DFT results

Calculations on the CHBr(CH$_3$)$_2$ structure with VASP (PBE-MBD) yield a lattice energy of 46.1 kJ/mol and a molar volume of 70.4 cm³/mol.

With hybrid DFT (HSE06), we obtain for Nd$_4$PO$_4$Cl [P-3m1] (remark: 4f levels left out) a calculated least direct gap of 1.65 eV.

With VASP (mBJ), we obtain for GaIn$_3$AsP$_3$ with a thickness of 0.5 µm and a doping concentration of 1 × 10¹⁵ cm⁻³ a breakdown voltage of 27.1 V, a log10 of the tunnelling current at breakdown of -12.9 A/cm², an electrons' ionisation threshold of 3.08 eV and an electrons' drift velocity at breakdown of 0.499 10⁷ cm/s.

Calculations on CsIrSn [P4/nmm] with DFT (PBE) yield a formation energy of -0.1 eV per atom.

Calculations on RaUO$_4$ [R-3m] with r2SCAN+rVV10 yield a net magnetic moment of 0.0 μB per atom.

With r2SCAN+rVV10, we obtain for LiPbI$_3$ [P3m1] a formation energy of -0.9 eV per atom.

With hybrid DFT (HSE06), we obtain for β-AgAlO$_2$ a calculated band gap of 2.4 eV. In the lab, it shows a band gap of 2.95 eV (orthorhombic β).

Calculations on BP, doped with 10^19.6 cm⁻³ Be, grown at 1050 °C with anion share 0.5 and 10^−1 bar of hydrogen, annealed at 600 °C with HSE (25% exact exchange, 33% in cubic BN) defect energies in mass action yield a log10 of the holes per cm³ of 19.60 and a supersaturation of 0.522 eV.

Calculations on TaPtSn [F-43m] with DFT (r2SCAN) yield a density of 13.40 g/cm³, a cohesive energy of 5.91 eV/atom and a states at Fermi level of 1.067 per eV per atom.

With r2SCAN+rVV10, we obtain for Ba3Pt2 [P-3m1] a net magnetic moment of 0.0 μB per atom.

Calculations on silicon–germanium containing 25% germanium and 10^20 aluminum atoms/cm³, annealed at 300 °C following growth at 600 °C in a hydrogen ambient of 10^−1 bar with our DFT code (r2SCAN) yield a log10 of the holes per cm³ of 20.00, an acceptor level of 0.0268 eV and a supersaturation of 0.290 eV.

With r2SCAN+rVV10, we obtain for Li$_4$Re$_4$O$_7$SF$_{16}$ [Pm] a density of 5.07 g/cm³, an energy above competing phases of 19 meV/atom and a cohesive energy of 4.70 eV/atom.

With DFT (r2SCAN), we obtain for YScGeI [P3m1] a calculated band gap of 0.0 eV.

With hybrid DFT (HSE06), we obtain for LiBiZrF$_8$ [I-4] a calculated least direct gap of 7.35 eV.

Calculations on GdS [Fm-3m] with DFT (r2SCAN) yield a net magnetic moment of 0.0 μB per atom.

Calculations on Pd$_4$PtSnP [P4/mmm] with DFT (r2SCAN) yield a density of 11.66 g/cm³, an energy above competing phases of -3 meV/atom, a cohesive energy of 4.64 eV/atom and a states at Fermi level of 0.43 per eV per atom.

With VASP (PBEsol), we obtain for GaAs, doped with 10^16.8 cm⁻³ Be, grown at 900 °C with anion share 0.5 a log10 of the holes per cm³ of 16.86, a log10 of the compensating charge per cm³ of 14 and a supersaturation of -1.51 eV.

Calculations on ZrGe2 [Cmcm] with BEEF-vdW yield a density of 7.03 g/cm³ and a states at Fermi level of 0.25 per eV per atom.

Calculations on the (10-1) surface plane of RaBaPt$_2$P$_2$ [P2$_1$] with DFT (r2SCAN) yield a work function of 1.8 eV.

Calculations on Ti2Nb3Ge3 [P3] with DFT (LDA) yield a net magnetic moment of 0.0 μB per atom.

Calculations on HgVO$_3$ [P-1] with r2SCAN+rVV10 yield a formation energy of -1.9 eV per atom.

Calculations on Mg$_2$Zr$_5$C$_4$N$_2$ [P-3m1] with DFT (r2SCAN) yield a formation energy of -1.1 eV per atom.

Calculations on Cs$_2$LiScBr$_6$ [P-3m1] with r2SCAN+rVV10 yield a formation energy of -2.0 eV per atom.

Calculations on Cu with 0.165% Zr, 75 nm grains and Σ5(310) boundaries with PBE segregation energy in McLean's isotherm yield a solute left in the grains of 0.012 at%.

With DFT (r2SCAN), we obtain for TbThAl$_6$ [P-6m2] a formation energy of -0.5 eV per atom.

With our DFT code (PBEsol), we obtain for HfO2: the (−111) surface of monoclinic HfO2 with 1 O and 4 H added, structure 60bcd6 an energy from the start of -1.72 eV.

Calculations on SbOCl [P4/nmm] with r2SCAN+D4 yield a volume of 18 Å³ per atom. In the lab, SbOCl (P21/c) shows a volume of 22.66 Å³/atom (diffraction).

With DFT (LDA), we obtain for NaLi$_4$ [I4/mmm] a net magnetic moment of 0.0 μB per atom.

With r2SCAN+rVV10, we obtain for the (101) surface plane of LaIrGe [I4$_1$md] a surface energy of 1.4 J/m².

Calculations on the (010) surface of LaRuGe [Cmcm] with DFT (r2SCAN) yield a surface energy of 0.2 J/m².

Calculations on the (010) surface of Hf2N2S [Immm] with r2SCAN+rVV10 yield a surface energy of 1.3 J/m².

Calculations on Sc6WO12 [R-3] with DFT (r2SCAN) yield a formation energy of -3.6 eV per atom. When it is measured, the formation enthalpy is -6577.2 kJ/mol.